DFT (LDA) predicts that Mo1 S4 V1 [P-6m2] has a density of states within about 0.4 eV of the Fermi level of 0.401 states/eV per atom, a spin polarisation near the Fermi level of -0.67 % and a largest spin moment on one atom of 0.029 μB.
vdW-DF-cx gives the (100) surface plane of monoclinic sodium nickelate (7.5 Å slab) a work function of 5.61 eV.
DFT-PBE gives the (11-20) surface of LaLuO3 [P3m1] (5.6 Å film) an ionization energy of 4.13 eV.
PET-MAD-S 1.6 (machine-learned potential) gives Rb2SnI6 [Fm-3m] an energy of formation of -1.17 eV/atom.
HSE06@PBE gives a freestanding sheet of S1 Se1 W1 [P-3m1] (layer count 4) an ionization energy of 4.62 eV.
r2SCAN+rVV10 gives Mg1 O6 Sn5 [Pmm2] (remark: doubtful: it includes the strain energy of another functional's geometry) an energy of formation of -1.62 eV/atom.
PET-OMat-S (machine-learned potential) predicts that a neutral V$_{Zr}$ center in C1 W1 Zr1 [P3m1] (27-atom cell, μ$_{i}$ = μ$_{i}$(pure element)) has a defect formation energy of 4.39 eV.
rev-vdW-DF2 predicts that BN (boron nitride) [P-6m2] has a calculated widest gap near the Fermi level of 4.292 eV and a calculated gap between filled and empty levels of 4.292 eV. Experimentally, it has an optical gap of 6.04 eV (deep-UV cryogenic micro-photoluminescence of the exciton).
DFT-PBE predicts that the (110) surface of rock-salt PbSe [Fm-3m] (4.4 Å film) has an ionization energy of 4.80 eV.
MACE-MPA-0 (machine-learned potential) gives Ag [Fm-3m] a volume of 18.0 Å³/atom. Experimentally, it has a volume of 17.05 Å³/atom (293 K, diffraction).
DFT-PBEsol predicts that a (10-10)-cut slab of N3 Ta2 W1 (about 9 Å thick, orientation given in the ordered crystal's axes, with phosphorus in place of the outermost nitrogen) has a density of states within about 0.2 eV of the Fermi level of 0.562 states/eV per atom.
SevenNet-0 (machine-learned potential) gives a neutral V$_{Si}$ center (site 3 of 5) in C6 Ge1 Si5 [P3m1] (48-atom cell, μ$_{i}$ = μ$_{i}$(pure element)) a defect formation energy of 8.18 eV.
DFT-PBE predicts that a neutral Li vacancy (site 1 of 2) in 9R Li [R-3m] (48-atom cell, from the pure elements) (remark: doubtful: it includes the strain energy of another functional's geometry) has a defect formation energy of 0.67 eV.
DFT-PBEsol gives the (11-20) surface plane of Co1 Fe1 [P-6m2] (8.6 Å slab) (remark: doubtful: it includes the strain energy of another functional's geometry) a surface energy of 3.82 J/m2.
DFT-PBEsol gives a neutral Sn vacancy (site 2 of 2) in MgCdSn2O6 [R3] (40-atom cell) a mean outward shift of the defect site's first shell of neighbours of 0.207 Å and a largest shift of a host atom of 0.281 Å.
PBE+D3(BJ) gives S4 Sn1 Ta1 [P2/m] an energy of formation of -0.79 eV/atom.
GFN1-xTB (tight binding) gives a neutral V$_{Si}$ center (next to 4 Si) in Ge1 Si5 [Imm2] (supercell of 30 atoms) a calculated gap between filled and empty levels of 0.000 eV.
MACE-MPA-0 (machine-learned potential) gives EuPtAlGa2 [C2] a volume of 20.2 Å³/atom.
r2SCAN+rVV10 predicts that ordered Hf$_{0.25}$Zr$_{0.75}$N [R-3m] has a density of states within about 0.4 eV of the Fermi level of 0.292 states/eV per atom.
GLLB-SC predicts that a sheet of SnGeS2 [Pmc21] (5 layers) has a calculated band gap of 0.64 eV.
PBE+D3 gives the (010) surface plane of InS (indium monosulfide) [Pnnm] (16.0 Å slab) a calculated band gap of 0.00 eV. When bulk InS (orthorhombic, Pnnm) is measured, the band gap is 1.9 eV.
rSCAN gives a (001)-cut slab of K (potassium metal) (~8 Å thick, outermost K replaced by Li) (remark: doubtful) a density of states within about 0.2 eV of the Fermi level of 0.901 states/eV per atom.
rev-vdW-DF2 gives Ge2 Te5 Y2 [P-3m1] a lattice constant a of 4.297 Å and a lattice constant c of 17.39 Å.
rVV10 predicts that a neutral W interstitial in WMoTe4 [P-6m2] (24-atom cell, from the pure elements) has a defect formation energy of 3.23 eV.
PET-OMat-S (machine-learned potential) predicts that In2GaAlAsP3 [Pmm2] has a bulk modulus of 64 GPa.
DFT-PBE predicts that the (010) surface plane of Nb1 W1 [Cmmm] (11.4 Å slab) has a surface energy of 2.65 J/m2.
DFT (LDA) predicts that the (110) surface of AgCdIn [Fmmm] (7.0 Å film) has a mean distance to the nearest neighbour of 2.795 Å, a distance between the film's outermost nuclei of 5.679 Å and a shortest distance between two atoms of 2.705 Å.
DFT-PBE predicts that the (0001) surface plane of Al1 O3 V1 [R-3] (9.1 Å slab) has a calculated band gap of 0.00 eV.
DFT (LDA) predicts that a (001)-cut slab of W (tungsten) (~14 Å thick, outermost W replaced by Au) has a work function of 5.35 eV.
DFT-PBE predicts that Ge1 Mg2 O6 Ti1 [R3] has a volume of 10.3 Å³/atom.
DFT (LDA) predicts that a neutral V$_{Tl}$ center in TlCl (thallium(I) chloride) [Fm-3m] (supercell of 32 atoms) (remark: doubtful) has a net spin moment of the cell of 0.000 μB and a largest spin moment on one atom of 0.000 μB.
DFT-PBE predicts that a neutral Mo vacancy in TaMoS2Te2 [P-6m2] (24-atom cell) has a density of states within about 0.4 eV of the Fermi level of 0.841 states/eV per atom.